{"compound": "Tl3PS4", "space_group": "Pnma", "experiment": "a = 8.733, b = 10.849, c = 8.959 Å (diffraction, on the paper's own axes)", "method": "revPBE", "remark": "it relaxed far from the starting structure", "a [Å]": 9.539, "b [Å]": 12.149, "lattice constant c [Å]": 9.527}
{"compound": "diyttrium carbide electride", "space_group": "R-3m", "experiment": "a = 3.617, c = 17.96 Å (anti-CdCl2 type)", "method": "BEEF-vdW", "a [Å]": 3.614, "lattice constant c [Å]": 18.357}
{"compound": "tetragonal neodymium tetraboride", "space_group": "P4/mbm", "experiment": "a = 7.217, c = 4.102 Å (tetragonal)", "method": "vdW-DF-cx", "a [Å]": 7.221, "lattice constant c [Å]": 4.104}
{"compound": "cubic triiron silicide", "space_group": "Fm-3m", "experiment": "a = 5.651 Å (BiF3 type)", "method": "PBE+D3", "a [Å]": 5.547}
{"compound": "α-silver gallium oxide", "experiment": "a = 2.989, c = 18.523 Å (3-layer polytype, powder XRD)", "method": "B3LYP", "a [Å]": 3.035, "lattice constant c [Å]": 18.734}
{"compound": "triclinic La4Cu6MnS10", "space_group": "P-1", "method": "DFT (r2SCAN)", "a [Å]": 6.600, "b [Å]": 7.298, "lattice constant c [Å]": 8.821, "lattice angle α [deg]": 83.57, "beta [deg]": 74.32, "γ [deg]": 89.89}
{"compound": "Rb2TeI6", "space_group": "Fm-3m", "method": "r2SCAN+rVV10", "a [Å]": 11.579}
{"compound": "hexagonal calcium zinc oxysulfide", "space_group": "P6_3mc", "experiment": "a = 3.757 Å (hexagonal)", "method": "rev-vdW-DF2", "a [Å]": 3.748, "lattice constant c [Å]": 11.357}